DFT results

Calculations on Na4Y2ScInS8 (C2/m, no. 12) (fixed Na4Y2ScInSe8 cell) with B1WC yield a calculated band gap Eg of 1.99 eV.
With sX-LDA, we obtain for La2CdZnP2O2 (P-4m2, no. 115) (fixed La2CdZnAs2O2 cell) a calculated band gap Eg of 1.58 eV.
Calculations on Co4N (Pm-3m) with GAM yield a calculated band gap Eg of 0.00 eV.
With GLLB-SC, we obtain for HfZr2S5Te (P1, no. 1) (ordered P1 structure with 67% unlike-atom pairs) a calculated band gap Eg of 1.55 eV.
With r²SCAN+D3(BJ)-ATM, we obtain for BaPdS2O (Cmcm, no. 63) a calculated band gap Eg of 0.00 eV.
Calculations on Sn3P4 (P-43m, no. 215) (+1.6% biaxial strain parallel to (111), zero out-of-plane strain) with DD-RSH-CAM yield a calculated band gap Eg of 1.28 eV.
With DFT (PBEsol), we obtain for MgMnRu2 (R-3m, no. 166) (biaxially strained by +3% in the (0001) plane) a calculated band gap Eg of 0.00 eV.
Calculations on NaCl-type YSe (ε_[001] = +0.8%, uniaxial) with PBEsol+SOC yield a calculated band gap Eg of 0.00 eV. Experimentally, unstrained YSe (Fm-3m) has a band gap of 0 eV (a metal, no gap).
With DFT (PBEsol), we obtain for tetragonal CsO2 (biaxially strained by +2.4% in the (001) plane) a calculated band gap Eg of 0.00 eV.
Calculations on RuCoAg2Al6 (P3m1, no. 156) (biaxially strained by -3.6% in the (10-10) plane) with hybrid DFT (HSE06) yield a calculated band gap Eg of 0.00 eV.
With DFT (PBEsol), we obtain for Pb3CdTe4 (R-3m, no. 166) (biaxially strained by -2.4% in the (0001) plane) a calculated band gap Eg of 0.00 eV.
Calculations on NbTiPt6 (P4/mmm, no. 123) (fixed NbCrPt6 cell) with DFT (r2SCAN) yield a calculated band gap Eg of 0.00 eV.
With DFT (r2SCAN), we obtain for LiTiSe2 (R-3m, no. 166) (fixed LiCrSe2 cell) a calculated band gap Eg of 0.00 eV.
With DFT (r2SCAN), we obtain for Zr4FeAl2O (P-3m1, no. 164) (fixed Ti4FeAl2O cell) a calculated band gap Eg of 0.00 eV.
Calculations on La2Rh3Cd (R-3m, no. 166) (fixed La2Rh3Zn cell) with r²SCAN+D3(BJ)-ATM yield a calculated band gap Eg of 0.00 eV.
Calculations on Mg2CoSn (P63/mmc, no. 194) (+1% biaxial strain parallel to (0001), zero out-of-plane strain) with hybrid DFT (HSE06) yield a calculated band gap Eg of 0.00 eV.
With GW (G0W0@r²SCAN), we obtain for GeS2 (P21/c) a calculated band gap Eg of 3.99 eV. In experiments on GeS2 (phase not stated), the band gap is 3.4 eV.
With GW (G0W0@HSE06), we obtain for AgGaS2 (P3m1) (-3% uniaxial strain along [11-20]) a calculated band gap Eg of 1.89 eV. As measured, unstrained AgGaS2 (chalcopyrite, I-42d) has a band gap of 2.76 eV.
Calculations on C10H4Br2N4S4 (P21/c, no. 14) (3 GPa) with rVV10 yield a calculated band gap Eg of 1.16 eV.
Calculations on hexagonal Mg2Ni (shear strain of +2.25% between the [11-20] and [1-100] directions) with r²SCAN+rVV10 yield a calculated band gap Eg of 0.00 eV.
Calculations on Na5H4F (R-3m) with DD-r²SCANH yield a calculated band gap Eg of 6.46 eV.
Calculations on Sn4Se5 (I4/m) (+1.5% shear strain between [100] and [001]) with hybrid DFT (HSE06) yield a calculated band gap Eg of 0.00 eV.
With DFT (PBEsol), we obtain for KSeO4 (P-1, no. 2) (ε_[100] = +2.25%, uniaxial) a calculated band gap Eg of 3.14 eV.
Calculations on defect chalcopyrite CdAl2Se4 (I-4) (-0.8% biaxial strain in the (001) plane) with r²SCAN+D3(BJ) yield a calculated band gap Eg of 2.69 eV. In the lab, unstrained CdAl2Se4 (I-4) shows a band gap of 3.08 eV (13 K, optical energy gap).